## Ba4CdPb6 (P-6m2)
r2SCAN+rVV10 results
net magnetization: 0.00 μ_B/atom

## LaFeRuGe2 (I-4m2)
r2SCAN results
formation energy per atom: -0.56 eV atom⁻¹

## Sb2O3 (Cmc2_1)
HSE06+D3 results
formation energy per atom: -1.28 eV atom⁻¹
observed: Sb2O3 (phase not stated): formation enthalpy -169.9 kcal/mol, or -1.474 eV/atom (298 K)

## KVTeO6 (C2)
r2SCAN results
ε_∞: 4.42
minimum optical vibrational frequency: 12 cm^-1
top of the phonon spectrum at Γ with the LO–TO correction applied: 972 cm^-1
maximum principal refractive index n_max: 2.19
largest principal component of the Born dynamical charge on vanadium: 9.31 e

## ErCo3Si2 (Imma)
r2SCAN, Reuss's bound at 300 K results
Reuss bulk modulus K_R at room temperature (r2SCAN): 179.7 GPa

## cubic CsHgCl3 (Pm-3m)
r2SCAN+rVV10 results
atomic volume: 29.5 Å^3/atom
observed: volume 32.20 Å³/atom (diffraction)

## GeCl2 (Pnma)
r2SCAN results
crystallographic density D_x: 2.98 g cm⁻³
decomposition energy (negative if stable): 45 meV per atom
E_coh: 3.03 eV atom⁻¹

## RbHS (P2_1/m)
r2SCAN+rVV10 results
crystallographic density D_x: 2.56 g cm⁻³
decomposition energy (negative if stable): 13 meV per atom
E_coh: 3.00 eV atom⁻¹